CaO12PbSb4 (P-31m); MACE-MPA-0 (machine-learned potential); C44: 37.68 GPa
ordered Mg2Si0.5Ge0.5 (P4/mmm); GGA-PBEsol; C44: 43.43 GPa; Hill-averaged Poisson ratio: 0.186; aggregate compressional wave velocity VP: 6.627 km/s; aggregate shear-wave velocity VS: 4.117 km/s; Debye temperature derived from elastic moduli: 487.8 K
Li2NbBiO6 (R3); MACE-MPA-0 (machine-learned potential); C44: 18.00 GPa; Hill-averaged Poisson ratio: 0.327; aggregate compressional wave velocity VP: 4.557 km/s; aggregate shear-wave velocity VS: 2.311 km/s; Debye temperature derived from elastic moduli: 332.8 K
ordered Sn0.6Ge0.2Si0.2 (R3m); PET-OMat-S (machine-learned potential); C44: 24.30 GPa
zinc-blende CSn; r²SCAN; C44: 124.1 GPa; Hill-averaged Poisson ratio: 0.223; estimated Vickers hardness (empirical correlation): 13.98 GPa; aggregate compressional wave velocity VP: 6.212 km/s; aggregate shear-wave velocity VS: 3.707 km/s; Debye temperature derived from elastic moduli: 483.7 K
CuMgO2 (P3m1); MACE-MPA-0 (machine-learned potential); C44: 24.92 GPa
TiAgAl (P3m1); GGA-PBEsol; C44: 30.11 GPa; Hill-averaged Poisson ratio: 0.353; aggregate compressional wave velocity VP: 5.100 km/s; aggregate shear-wave velocity VS: 2.428 km/s; Debye temperature derived from elastic moduli: 321.2 K
NbSi5C6 (P3m1); PET-OMat-S (machine-learned potential); C44: 11.14 GPa
LuSc4N5 (I4/m); GGA-PBEsol (remark: doubtful); C44: 164.9 GPa; Hill-averaged Poisson ratio: 0.187; aggregate compressional wave velocity VP: 8.314 km/s; aggregate shear-wave velocity VS: 5.159 km/s; Debye temperature derived from elastic moduli: 749.9 K
ordered Sn0.5Si0.5O2 (P-3m1); MACE-MPA-0 (machine-learned potential); C44: 3.58 GPa; Hill-averaged Poisson ratio: 0.425
AsNb (I41md); GGA-PBE; C44: 73.72 GPa; Hill-averaged Poisson ratio: 0.282; aggregate compressional wave velocity VP: 5.895 km/s; aggregate shear-wave velocity VS: 3.248 km/s; Debye temperature derived from elastic moduli: 413.7 K; vs lab value: Debye temperature = 450 K (Weyl semimetal phase, single crystal, calorimetric, thermal relaxation calorimetry)
TaWMoP3 (P3m1); PET-OMAD-S (machine-learned potential); C44: 184.0 GPa; Hill-averaged Poisson ratio: 0.274; aggregate compressional wave velocity VP: 5.956 km/s; aggregate shear-wave velocity VS: 3.324 km/s; Debye temperature derived from elastic moduli: 451.3 K
C2CoNiO6 (R-3); PET-OMat-S (machine-learned potential); C44: 51.51 GPa
ordered Sn0.5Ge0.25Si0.25 (P3m1); SevenNet-0 (machine-learned potential); C44: 13.54 GPa
N3Nb2Ti (P-3m1); MACE-MPA-0 (machine-learned potential); C44: 173.1 GPa; Hill-averaged Poisson ratio: 0.333; aggregate compressional wave velocity VP: 7.848 km/s; aggregate shear-wave velocity VS: 3.931 km/s; Debye temperature derived from elastic moduli: 600.5 K
ordered Ti0.5Zr0.5C (P4/mmm); SevenNet-0 (machine-learned potential); C44: 123.4 GPa; Hill-averaged Poisson ratio: 0.239; aggregate compressional wave velocity VP: 8.986 km/s; aggregate shear-wave velocity VS: 5.260 km/s; Debye temperature derived from elastic moduli: 762.5 K
HgCdSTe (P-4m2); GGA-PBE; C44: 16.55 GPa; Hill-averaged Poisson ratio: 0.355; aggregate compressional wave velocity VP: 3.074 km/s; aggregate shear-wave velocity VS: 1.456 km/s; Debye temperature derived from elastic moduli: 154.8 K
ordered GaP0.4As0.4Sb0.2 (R3m); SevenNet-0 (machine-learned potential); C44: 21.28 GPa; Hill-averaged Poisson ratio: 0.313; estimated Vickers hardness (empirical correlation): 3.744 GPa; aggregate compressional wave velocity VP: 4.351 km/s; aggregate shear-wave velocity VS: 2.269 km/s; Debye temperature derived from elastic moduli: 263.8 K
alpha-OSn; optB86b-vdW; C44: 30.54 GPa; Hill-averaged Poisson ratio: 0.247
CoCuAl (I4mm); MACE-MPA-0 (machine-learned potential); C44: 112.7 GPa; Hill-averaged Poisson ratio: 0.314; aggregate compressional wave velocity VP: 5.813 km/s; aggregate shear-wave velocity VS: 3.028 km/s; Debye temperature derived from elastic moduli: 442.9 K
InO3Sc (P63/mmc); MACE-MPA-0 (machine-learned potential); C44: 61.71 GPa; Hill-averaged Poisson ratio: 0.326; aggregate compressional wave velocity VP: 6.418 km/s; aggregate shear-wave velocity VS: 3.260 km/s; Debye temperature derived from elastic moduli: 460.5 K
BFeV (P-62m); MACE-MPA-0 (machine-learned potential); C44: 159.4 GPa; Hill-averaged Poisson ratio: 0.249; aggregate compressional wave velocity VP: 7.474 km/s; aggregate shear-wave velocity VS: 4.323 km/s; Debye temperature derived from elastic moduli: 681.1 K
NNb (I41md); MACE-MPA-0+D3(BJ) (machine-learned potential); C44: 179.4 GPa; Hill-averaged Poisson ratio: 0.305; aggregate compressional wave velocity VP: 8.804 km/s; aggregate shear-wave velocity VS: 4.667 km/s; Debye temperature derived from elastic moduli: 702.8 K; vs lab value: NNb (hexagonal epsilon-NNb, P63/mmc): Poisson's ratio = 0.272 (ceramic, 300 K, ultrasonic interferometry), longitudinal speed of sound = 8.77 km/s (ceramic, 300 K, ultrasonic interferometry), transverse speed of sound = 4.91 km/s (ceramic, 300 K, ultrasonic interferometry); NNb (phase not stated): Debye temperature = 309 K
Ag3Se2 (P-421m); PET-OMat-S (machine-learned potential); C44: 8.69 GPa; Hill-averaged Poisson ratio: 0.408; aggregate compressional wave velocity VP: 3.153 km/s; aggregate shear-wave velocity VS: 1.244 km/s; Debye temperature derived from elastic moduli: 146.1 K
Ta (Im-3m); GGA-PBE; C44: 79.22 GPa; Hill-averaged Poisson ratio: 0.346; aggregate compressional wave velocity VP: 4.240 km/s; aggregate shear-wave velocity VS: 2.056 km/s; Debye temperature derived from elastic moduli: 261.3 K; vs lab value: C44 = 82 GPa (bcc, 300 K, adiabatic), Poisson's ratio = 0.34 (bcc, 298 K), longitudinal speed of sound = 4100 m/s, or 4.1 km/s (bcc), transverse speed of sound = 2.03 km/s, Debye temperature = 247 K (bcc, 0 K)
SbTe (P-3m1); rVV10; C44: 30.55 GPa; Hill-averaged Poisson ratio: 0.249
MoN2Zr (P-6m2); PET-MAD-S 1.6 (machine-learned potential); C44: 142.1 GPa
Ir5Ni (P-6m2); PET-OMat-S (machine-learned potential); C44: 75.91 GPa; Hill-averaged Poisson ratio: 0.330; aggregate compressional wave velocity VP: 4.832 km/s; aggregate shear-wave velocity VS: 2.432 km/s; Debye temperature derived from elastic moduli: 336.5 K
Zn6Te5S (P31m); MACE-MPA-0 (machine-learned potential); C44: 18.13 GPa; Hill-averaged Poisson ratio: 0.304; aggregate compressional wave velocity VP: 3.804 km/s; aggregate shear-wave velocity VS: 2.020 km/s; Debye temperature derived from elastic moduli: 221.2 K
L12 TiZn3 (Pm-3m); RPBE; C44: 70.19 GPa; Hill-averaged Poisson ratio: 0.305; aggregate compressional wave velocity VP: 4.730 km/s; aggregate shear-wave velocity VS: 2.503 km/s; Debye temperature derived from elastic moduli: 333.7 K
ZnZrO2Se (P4/mmm); MACE-MPA-0 (machine-learned potential); C44: 14.89 GPa
AlInN3Y (P3m1); PET-OMat-S (machine-learned potential); C44: 86.27 GPa